{"compound": "tetragonal Mo4RuNb3", "space_group": "P4/mmm", "method": "HSE", "volume [Å³ per atom]": 16}
{"compound": "rhombohedral ordered K2.5Li0.5Sb0.5As0.5", "space_group": "R3m", "method": "GGA-PBEsol", "volume [Å³ per atom]": 34}
{"compound": "LuGaO3", "space_group": "Pm-3m", "method": "vdW-DF-C09", "volume [Å³ per atom]": 11}
{"compound": "hexagonal BaS (barium monosulfide)", "space_group": "P6_3/mmc", "method": "BEEF-vdW", "volume [Å³ per atom]": 33, "expt.": "BaS (Fm-3m): volume 32.58 Å³/atom (diffraction)"}
{"compound": "orthorhombic ReWMoVSe8", "space_group": "Pmm2", "method": "DFT-LDA", "volume [Å³ per atom]": 19}
{"compound": "rhombohedral As (arsenic)", "space_group": "R-3m", "method": "r2SCAN+D3(BJ)", "volume [Å³ per atom]": 29, "expt.": "As (Cmce): volume 22.43 Å³/atom (diffraction)"}
{"compound": "orthorhombic PtTiO4", "space_group": "Cmmm", "method": "SCAN+rVV10", "volume [Å³ per atom]": 11}
{"compound": "tetragonal Ga2In", "space_group": "I4/mmm", "method": "r²SCAN", "volume [Å³ per atom]": 21}
{"compound": "monoclinic Al2Mn2La2C", "space_group": "C2/m", "method": "r²SCAN", "volume [Å³ per atom]": 21}
{"compound": "hexagonal PbNb3O6", "space_group": "P6_322", "method": "GGA-PBEsol", "volume [Å³ per atom]": 14}
{"compound": "tetragonal Ru2MnAs", "space_group": "P4/mmm", "system": "ferromagnetic alignment", "method": "GGA-PBEsol", "volume [Å³ per atom]": 13}
{"compound": "rhombohedral ordered In0.8Al0.2P0.8As0.2", "space_group": "R3m", "system": "(11-20) biaxial strain, ε = +2%", "method": "r²SCAN", "volume [Å³ per atom]": 26}
{"compound": "orthorhombic Fe6NiCo", "space_group": "Cmmm", "method": "HSE", "volume [Å³ per atom]": 12}
{"compound": "monoclinic Hf2O3 (hafnium sesquioxide)", "space_group": "C2/m", "method": "GGA-PBEsol", "volume [Å³ per atom]": 13}
{"compound": "tetragonal Zn8Pt", "space_group": "I4/mmm", "system": "(001) biaxial strain, ε = -1%", "method": "r²SCAN", "volume [Å³ per atom]": 14}
{"compound": "monoclinic VNb3As4Te4", "space_group": "C2", "system": "external pressure of 4 GPa", "method": "SevenNet-l3i5 (machine-learned potential)", "volume [Å³ per atom]": 20}
{"compound": "cubic TaZrK2O6", "space_group": "Fm-3m", "method": "DFT-LDA", "volume [Å³ per atom]": 13}
{"compound": "tetragonal HfGeO4 (hafnium germanate)", "space_group": "I4_1/amd", "method": "r²SCAN", "volume [Å³ per atom]": 12, "expt.": "HfGeO4 (I41/a): volume 10.34 Å³/atom (diffraction)"}
{"compound": "rhombohedral RbNCO", "space_group": "R3m", "method": "r²SCAN", "volume [Å³ per atom]": 23}
{"compound": "tetragonal WKCs2BrCl5", "space_group": "I4mm", "method": "SevenNet-l3i5 (machine-learned potential)", "volume [Å³ per atom]": 34}
{"compound": "orthorhombic NiCo5", "space_group": "Cmmm", "method": "GGA-PBEsol", "volume [Å³ per atom]": 10}
{"compound": "orthorhombic Sn2Rh3CoSc2", "space_group": "Fmmm", "system": "under uniaxial strain of +3% in the [100] direction", "method": "PET-OMat-S (machine-learned potential)", "volume [Å³ per atom]": 17}
{"compound": "rhombohedral In4Ni2Pt", "space_group": "R-3m", "system": "under uniaxial strain of +1.5% in the [0001] direction", "method": "r²SCAN", "volume [Å³ per atom]": 19}
{"compound": "monoclinic AgCuSbO3", "space_group": "Pc", "system": "external pressure of 10 GPa", "method": "PET-OMat-S+D3(BJ) (machine-learned potential)", "volume [Å³ per atom]": 12}